Calculated properties

In the lab, Ga7Te10 (R32) shows a formation enthalpy of -958 kJ/mol (relying on a tabulated enthalpy of Ga₂Te₃, at 298 K, by the electromotive force method). Calculations on Ga7Te10 (R32) with r2SCAN meta-GGA yield a formation energy per atom of -0.4 eV/atom.
As measured, CsO3Br (R3m) has a formation enthalpy of -89.82 kcal/mol (298 K). Calculations on CsO3Br (R3m) with DFT (PBEsol) yield a formation energy per atom of -0.8 eV/atom.
Calculations on Sn3Si6C (Imm2) with r2SCAN meta-GGA yield a formation energy per atom of 0.4 eV/atom.
With TPSS, we obtain for LiRuO3 (C2/m) (remark: doubtful: it includes the strain energy of another functional's geometry) a formation energy per atom of -1.2 eV/atom.
Calculations on Sc3Zr (P4/mmm) with vdW-DF2 (remark: doubtful: it includes the strain energy of another functional's geometry) yield a formation energy per atom of 0.0 eV/atom.
Calculations on Pt3NiRh3 (Cmcm) with DFT (PBEsol) yield a formation energy per atom of 0.0 eV/atom.
Calculations on InSrP (Pnma) with DFT (PBEsol) yield a formation energy per atom of -0.7 eV/atom.
With HSE06 hybrid DFT, we obtain for CaCu2GeSe4 (I-42m) a formation energy per atom of -0.8 eV/atom.
Calculations on Cd4Ca3 (Immm) with optB88-vdW yield a formation energy per atom of -0.4 eV/atom.
With r2SCAN+SOC, we obtain for CuIn3 (P21/m) (remark: doubtful: it includes the strain energy of another functional's geometry) a formation energy per atom of 0.0 eV/atom.
Calculations on an atomically thin sheet of VTi2Hf2Se10 (C2/m) (1L) with r2SCAN+D3(BJ)-ATM (remark: doubtful: it includes the strain energy of another functional's geometry) yield a formation energy per atom of -1.2 eV/atom.
When Al3Zr2 (orthorhombic Al3Zr2 type (oF40), Fdd2) is measured, the formation enthalpy is -298 kJ/mol (298 K, solution calorimetry in liquid Al). With r2SCAN meta-GGA, we obtain for Al3Zr2 (P4/m) a formation energy per atom of -0.5 eV/atom.
With r2SCAN+D3(BJ), we obtain for InAlPt3Pd3 (C2/m) a formation energy per atom of -0.6 eV/atom.
With r2SCAN meta-GGA, we obtain for CoV7 (I4/mmm) a formation energy per atom of -0.1 eV/atom.
Calculations on Ag2AuSr (R3m) with r2SCAN meta-GGA yield a formation energy per atom of -0.4 eV/atom.
With r2SCAN+rVV10, we obtain for ordered Sr0.5Ca0.5B2C2 (I422) a formation energy per atom of -0.4 eV/atom.